Simulation summary

With DFT (r2SCAN), we obtain for K2VO2(PO4) [P21/c] a pressure derivative of the band gap of 10.4 meV/GPa, a calculated dE_g/d ln V of -0.24 eV, a calculated direct band gap deformation potential ∂Eg,dir/∂ln V of -0.28 eV and a bulk modulus of 23.0 GPa.
Calculations on AgNbF6 [R-3] with DFT (r2SCAN) yield a pressure derivative of the band gap of -90.9 meV/GPa, a calculated dE_g/d ln V of 0.98 eV, a calculated direct band gap deformation potential ∂Eg,dir/∂ln V of 0.88 eV and a bulk modulus of 10.8 GPa.
With DFT (r2SCAN), we obtain for Cs3Ga2F9 [P63/mmc] a pressure derivative of the band gap of 77.2 meV/GPa, a calculated dE_g/d ln V of -1.90 eV, a calculated direct band gap deformation potential ∂Eg,dir/∂ln V of -1.11 eV and a bulk modulus of 24.6 GPa.
With r2SCAN+rVV10, we obtain for dichlorobis(hydrazine)manganese(II) [C2/m] a pressure derivative of the band gap of -73.4 meV/GPa, a calculated dE_g/d ln V of 2.08 eV, a calculated direct band gap deformation potential ∂Eg,dir/∂ln V of 2.11 eV, a log-log slope of magnetic moment versus volume of 0.02 and a bulk modulus of 28.3 GPa.
Calculations on Sr2PrSbO6 [P21/c] with DFT (r2SCAN) (remark: 4f levels left out) yield a pressure derivative of the band gap of 39.2 meV/GPa, a calculated dE_g/d ln V of -5.26 eV, a calculated direct band gap deformation potential ∂Eg,dir/∂ln V of -5.92 eV and a bulk modulus of 134 GPa.
With r2SCAN+rVV10, we obtain for Sr3PBr3 [I4132] a pressure derivative of the band gap of -117 meV/GPa, a calculated dE_g/d ln V of 2.69 eV, a calculated direct band gap deformation potential ∂Eg,dir/∂ln V of 2.26 eV and a bulk modulus of 23.0 GPa.
Calculations on MnGa2Cl8 [Pc] with r2SCAN+U+rVV10 yield a pressure derivative of the band gap of -41.3 meV/GPa, a calculated dE_g/d ln V of 0.58 eV, a calculated direct band gap deformation potential ∂Eg,dir/∂ln V of 0.54 eV, a log-log slope of magnetic moment versus volume of 0.00 and a bulk modulus of 14.0 GPa.
Calculations on TlEuMo2O8 [Pbcn] with DFT (r2SCAN) yield a pressure derivative of the band gap of -95.4 meV/GPa, a calculated dE_g/d ln V of 3.22 eV, a calculated direct band gap deformation potential ∂Eg,dir/∂ln V of 1.28 eV, a log-log slope of magnetic moment versus volume of -0.01 and a bulk modulus of 33.8 GPa.
With DFT (r2SCAN), we obtain for SrGaO(BO3) [Pbam] a pressure derivative of the band gap of 47.6 meV/GPa, a calculated dE_g/d ln V of -4.09 eV, a calculated direct band gap deformation potential ∂Eg,dir/∂ln V of -4.09 eV and a bulk modulus of 86.0 GPa.
With r2SCAN+rVV10, we obtain for zinc-blende cadmium(II) telluride [F-43m] a pressure derivative of the band gap of 75.3 meV/GPa, a calculated dE_g/d ln V of -3.20 eV, a calculated direct band gap deformation potential ∂Eg,dir/∂ln V of -3.20 eV and a bulk modulus of 42.5 GPa. Measurements on it find a pressure slope of the gap of 80 meV/GPa (direct) and a bulk modulus of 42.1 GPa.
With r2SCAN+rVV10, we obtain for C14H12N4O3 [P-1] a pressure derivative of the band gap of -27.1 meV/GPa, a calculated dE_g/d ln V of 0.37 eV, a calculated direct band gap deformation potential ∂Eg,dir/∂ln V of 0.55 eV and a bulk modulus of 13.8 GPa.
Calculations on FeMoO4F [C2/c] with r2SCAN+U yield a pressure derivative of the band gap of 16.9 meV/GPa, a calculated dE_g/d ln V of -0.43 eV, a calculated direct band gap deformation potential ∂Eg,dir/∂ln V of -0.99 eV, a log-log slope of magnetic moment versus volume of 0.02 and a bulk modulus of 25.3 GPa.
With DFT (r2SCAN), we obtain for Na2PtO3 [Fddd] a pressure derivative of the band gap of 32.9 meV/GPa, a calculated dE_g/d ln V of -3.78 eV, a calculated direct band gap deformation potential ∂Eg,dir/∂ln V of -4.06 eV and a bulk modulus of 115 GPa.
With DFT (r2SCAN), we obtain for elpasolite Cs2KCuF6 a pressure derivative of the band gap of 13.3 meV/GPa, a calculated dE_g/d ln V of -0.55 eV, a calculated direct band gap deformation potential ∂Eg,dir/∂ln V of -0.55 eV, a log-log slope of magnetic moment versus volume of 0.03 and a bulk modulus of 41.0 GPa.
With DFT (r2SCAN), we obtain for KCa(CO3)F [P-6m2] a pressure derivative of the band gap of 42.9 meV/GPa, a calculated dE_g/d ln V of -2.55 eV, a calculated direct band gap deformation potential ∂Eg,dir/∂ln V of -2.56 eV and a bulk modulus of 59.5 GPa.
Calculations on Ca3BiRu4O14 [R-3m] with DFT (r2SCAN) yield a pressure derivative of the band gap of 6.9 meV/GPa, a calculated dE_g/d ln V of -1.16 eV, a calculated direct band gap deformation potential ∂Eg,dir/∂ln V of -1.15 eV, a log-log slope of magnetic moment versus volume of 0.66 and a bulk modulus of 170 GPa.
Calculations on sodium metagallate [R-3m] with DFT (r2SCAN) yield a pressure derivative of the band gap of 58.4 meV/GPa, a calculated dE_g/d ln V of -7.83 eV, a calculated direct band gap deformation potential ∂Eg,dir/∂ln V of -7.75 eV and a bulk modulus of 134 GPa.
Calculations on strontium gallate [I-42d] with DFT (r2SCAN) yield a pressure derivative of the band gap of 44.8 meV/GPa, a calculated dE_g/d ln V of -4.59 eV, a calculated direct band gap deformation potential ∂Eg,dir/∂ln V of -4.11 eV and a bulk modulus of 102 GPa.
With DFT (r2SCAN), we obtain for RbSbBrF3 [P-1] a pressure derivative of the band gap of -5.3 meV/GPa, a calculated dE_g/d ln V of 0.09 eV, a calculated direct band gap deformation potential ∂Eg,dir/∂ln V of 0.08 eV and a bulk modulus of 17.0 GPa.
Calculations on KAg2AsO4 [I-42m] with DFT (r2SCAN) yield a pressure derivative of the band gap of -31.2 meV/GPa, a calculated dE_g/d ln V of 1.89 eV, a calculated direct band gap deformation potential ∂Eg,dir/∂ln V of -0.30 eV and a bulk modulus of 60.6 GPa.
Calculations on CuAs2O4 [P42/mbc] with DFT (r2SCAN) yield a pressure derivative of the band gap of 25.4 meV/GPa, a calculated dE_g/d ln V of -0.76 eV, a log-log slope of magnetic moment versus volume of 0.04 and a bulk modulus of 29.8 GPa.
Calculations on C2H8Cl2CoN4S2 [Cc] with r2SCAN+rVV10 yield a pressure derivative of the band gap of -39.4 meV/GPa, a calculated dE_g/d ln V of 0.54 eV, a calculated direct band gap deformation potential ∂Eg,dir/∂ln V of 0.80 eV, a log-log slope of magnetic moment versus volume of 0.01 and a bulk modulus of 13.8 GPa.
Calculations on BiMn(BO3)2 [P-1] with r2SCAN+U yield a pressure derivative of the band gap of -4.0 meV/GPa, a calculated dE_g/d ln V of 0.55 eV, a calculated direct band gap deformation potential ∂Eg,dir/∂ln V of 0.26 eV, a log-log slope of magnetic moment versus volume of 0.28 and a bulk modulus of 139 GPa.
Calculations on K2NiF4-type calcium orthosilicate [I4/mmm] with DFT (r2SCAN) yield a pressure derivative of the band gap of -3.6 meV/GPa, a calculated dE_g/d ln V of 0.61 eV, a calculated direct band gap deformation potential ∂Eg,dir/∂ln V of -0.54 eV and a bulk modulus of 172 GPa. When Ca2SiO4 (P21/c) is measured, the bulk modulus is 103 GPa (powder).
With r2SCAN+rVV10, we obtain for C13H9N3O2 [P21] a pressure derivative of the band gap of -112 meV/GPa, a calculated dE_g/d ln V of 1.37 eV, a calculated direct band gap deformation potential ∂Eg,dir/∂ln V of 1.37 eV and a bulk modulus of 12.2 GPa.
With DFT (r2SCAN), we obtain for NbRhSn [F-43m] a pressure derivative of the band gap of 1.0 meV/GPa, a calculated dE_g/d ln V of -0.17 eV, a calculated direct band gap deformation potential ∂Eg,dir/∂ln V of -0.10 eV and a bulk modulus of 170 GPa.
With r2SCAN+U, we obtain for GaAlCrF6 [C2] a pressure derivative of the band gap of -34.9 meV/GPa, a calculated dE_g/d ln V of 0.93 eV, a calculated direct band gap deformation potential ∂Eg,dir/∂ln V of 0.88 eV, a log-log slope of magnetic moment versus volume of 0.01 and a bulk modulus of 26.5 GPa.
Calculations on RhPSe [Pmn21] with DFT (r2SCAN) yield a pressure derivative of the band gap of 12.4 meV/GPa, a calculated dE_g/d ln V of -1.91 eV, a calculated direct band gap deformation potential ∂Eg,dir/∂ln V of 0.04 eV and a bulk modulus of 154 GPa.
Calculations on LiNdTiO4 [P4/nmm] with DFT (r2SCAN) (remark: 4f levels left out) yield a pressure derivative of the band gap of 23.8 meV/GPa, a calculated dE_g/d ln V of -3.10 eV, a calculated direct band gap deformation potential ∂Eg,dir/∂ln V of -3.03 eV and a bulk modulus of 130 GPa.
With r2SCAN+rVV10, we obtain for BeSnSb2 [I-42d] a pressure derivative of the band gap of -35.4 meV/GPa, a calculated dE_g/d ln V of 1.91 eV, a calculated direct band gap deformation potential ∂Eg,dir/∂ln V of 1.96 eV and a bulk modulus of 53.9 GPa.
Calculations on Cs2SiF6 [Fm-3m] with DFT (r2SCAN) yield a pressure derivative of the band gap of 263 meV/GPa, a calculated dE_g/d ln V of -5.24 eV, a calculated direct band gap deformation potential ∂Eg,dir/∂ln V of -5.24 eV and a bulk modulus of 19.9 GPa.
With r2SCAN+rVV10, we obtain for Ba6P2NF3 [C2/m] a pressure derivative of the band gap of -95.9 meV/GPa, a calculated dE_g/d ln V of 1.68 eV, a calculated direct band gap deformation potential ∂Eg,dir/∂ln V of 1.68 eV and a bulk modulus of 17.5 GPa.